Calculated properties

| Formula | Symmetry | Method | Mean atomic volume [Å³/atom] | experiment |
|---|---|---|---|---|
| orthorhombic PdSi | - | PBE | 15.0 | volume = 14.51 Å³/atom (diffraction) |
| GaAlO$_3$ | R32 | PBE | 9.5 | - |
| zinc-blende SnC | F$\bar{4}$3m | vdW-DF-cx | 16.5 | - |
| vacancy-ordered double perovskite Cs$_2$TeCl$_6$ | Fm$\bar{3}$m | PBE+D3(BJ) | 32.3 | volume = 31.65 Å³/atom (diffraction) |